With SevenNet-0 (machine-learned potential), we obtain for CoPtNi2Si4 (Pm, No. 6) (uniaxial strain ε = +1.6% along [100]) a volume of 12.9 Å³ per atom. When Cu (Fm-3m) is measured, the volume is 11.81 Å³/atom (diffraction). Calculations on copper (Fm-3m, No. 225) with DFT-r2SCAN yield a volume of 11.5 Å³ per atom. In experiments on BaGe (Cmcm), the volume is 32.45 Å³/atom (diffraction). With PET-OMAD-S (machine-learned potential), we obtain for barium monogermanide (P63/mmc, No. 194) (B4-type starting model) a volume of 45.9 Å³ per atom. Calculations on ZrSi2N4 (Cc, No. 9) with DFT-PBE yield a volume of 11.0 Å³ per atom.